Computed values

crystal; space group; measured; method; V/N [Å^3/atom]
Al3Pt2Sc; P6/mmm; -; LDA; 16.1
K3AuO; Pm-3m; volume = 28.78 Å³/atom (diffraction); BLYP+D3(BJ); 26.9